Simulation summary

Q: What does r2SCAN+rVV10 give for In2Ga4AlP7 (Imm2)?
A: The V/N is 22 Å^3/atom.

Q: What does SevenNet-0+D3(BJ) (machine-learned potential) give for GaTaO4 (C2/m)?
A: The B_0 is 173 GPa.

Q: What does HSE06 give for Ir2Au (Fd-3m) (on the lattice of Ni2Au)?
A: The density of electronic states g(E) within roughly 0.2 eV on either side of the Fermi level is 0.811 states/eV per atom.

Q: What does PBEsol give for CsNaS (P63/mmc)?
A: The ΔH_f is -1.0 eV/atom.

Q: What does HSE06 give for ZrPd3Au2 (Cmmm) ((001)-plane biaxial strain: -1%)?
A: The lowest optical phonon frequency at Γ (imaginary shown as negative) is 83.30 cm^-1.

Q: What does PBEsol+D3 give for CaMg2Bi2 (P-3m1) (under 0.5 GPa)?
A: The calculated direct gap E_g,dir is 0.503 eV.

Q: What does PBEsol give for GaB2P3 (P3m1) (under 8 GPa) (remark: without LO-TO splitting)?
A: The ω_max(Γ) is 780 cm^-1.

Q: What does r2SCAN give for cubic BaTiO3?
A: The density is 6.077 g/cm3, the average nearest-neighbor distance is 2.163 angstrom, the unit-cell parameter a is 3.994 angstrom and the mean bond length at the Ba site for 12-fold coordination is 2.824 angstrom.
As measured, it has a density of 6.02 g/cm³ (cubic) and a = 3.98 Å (E2_1 (perovskite type), listed as cubic, diffraction).

Task: estimate the PBEsol result for PbZn2SeTe2 (Cm) (on the lattice of PbCd2SeTe2) (remark: doubtful).
Answer: average ε_∞ 9.096 and direction-averaged n(0) 3.016

Q: What does HSE06 give for ordered Mg0.5Zn0.5O (I4_1/amd) (-2.4% uniaxial deformation along [001], cell otherwise fixed)?
A: The calculated direct gap E_g,dir is 5.125 eV.
When Mg0.5Zn0.5O (alloy, P63mc) is measured, the band gap is 4.5 eV (film).

Task: estimate the HSE06 result for CdVO3 (Cmcm).
Answer: θ_D from the mean sound velocity 324.3 K

Q: What does PET-MAD-S 1.6 (machine-learned potential) give for Ge2Si (I41/amd) (+1% biaxial strain in the (110) plane)?
A: The strain energy E_s is 1.682 meV atom⁻¹ and the mean in-plane normal stress in the tension-positive convention is 1.194 GPa.

Task: estimate the BEEF-vdW result for Zr2Nb2CN (P3m1) (keeping the Ta2Nb2CN lattice).
Answer: calculated band gap E_g 0.0 eV

Q: What does r2SCAN give for CsRbNaAlH6 (F-43m) (-1% biaxial strain in the (001) plane)?
A: The strain energy E_s is 0.434 meV atom⁻¹ and the mean in-plane normal stress in the tension-positive convention is -0.472 GPa.

Task: estimate the BEEF-vdW result for Ca2Pd4SiGeBi2 (Amm2).
Answer: V/N 23 Å^3/atom

Q: What does MACE-MPA-0 (machine-learned potential) give for delafossite AgInO2 (+1% [11-20] uniaxial strain)?
A: The lowest optical phonon frequency at Γ (imaginary shown as negative) is 74.28 cm^-1.

Task: estimate the r2SCAN result for HfZrGe2O8 (I-4m2) ((100)-plane biaxial strain: -0.8%).
Answer: V/N 12 Å^3/atom

Task: estimate the BEEF-vdW result for SeO2 (C2/c).
Answer: lowest optical phonon frequency at Γ (imaginary shown as negative) 89.39 cm^-1

Q: What does PBEsol give for MgLaScIn (F-43m)?
A: The resistivity ρ at 300 K is 61 μΩ·cm.

Q: What does SevenNet-0 (machine-learned potential) give for EuAgBi (P6_3mc) (remark: without LO-TO splitting)?
A: The ω_max(Γ) is 101 cm^-1.

Q: What does HSE06 give for wurtzite InAs ((0001)-plane biaxial strain: -3%)?
A: The calculated band gap E_g is 0.5 eV.
As measured, InAs (wurtzite, P63mc) has a band gap of 0.44 eV (nanostructure, 300 K, polarized photocurrent spectroscopy).

Task: estimate the PET-OMAD-S (machine-learned potential) result for ZrTi2AgN (P4/mmm) (-1% uniaxial strain along [110]) (remark: without LO-TO splitting).
Answer: ω_max(Γ) 649 cm^-1

Q: What does MACE-MPA-0 (machine-learned potential) give for Sr2IrPdN2 (Pmmm) (remark: without LO-TO splitting)?
A: The ω_max(Γ) is 599 cm^-1.

Task: estimate the r2SCAN result for Ti2V (Cmcm).
Answer: ΔH_f 0.1 eV/atom

Task: estimate the LDA result for Pt2AuLi3 (P4/mmm) (under 3 GPa).
Answer: density of electronic states g(E) within roughly 0.2 eV on either side of the Fermi level 0.316 states/eV per atom

Q: What does HSE03 give for Ba3PtAu2As3 (R32)?
A: The V/N is 27 Å^3/atom.

Task: estimate the MVS result for KIrS2 (R3m).
Answer: calculated band gap E_g 2.1 eV

Task: estimate the rev-vdW-DF2 result for SbNO (Cc) (remark: doubtful: it relaxed to a cell whose proportions differ from the given one's by over 8%).
Answer: lowest optical phonon frequency at Γ (imaginary shown as negative) 163.7 cm^-1

Task: estimate the CHGNet 0.3.0 (machine-learned potential) result for Na2PbSnCl6 (R3) (-3% [0001] uniaxial strain).
Answer: V/N 29 Å^3/atom

Q: What does MACE-MPA-0 (machine-learned potential) give for MnP-type WP (+2% [100] uniaxial strain)?
A: The V/N is 15 Å^3/atom.
When unstrained WP (Pnma) is measured, the volume is 14.39 Å³/atom (diffraction).

Q: What does DD-RSH-CAM give for NaHgSbS4 (I-4) (on the lattice of NaHgPS4)?
A: The calculated band gap E_g is 3.3 eV.

Task: estimate the PBEsol result for Ti2Sn (P6_3/mmc) ((0001)-plane biaxial strain: -1.5%) (remark: without LO-TO splitting).
Answer: ω_max(Γ) 285 cm^-1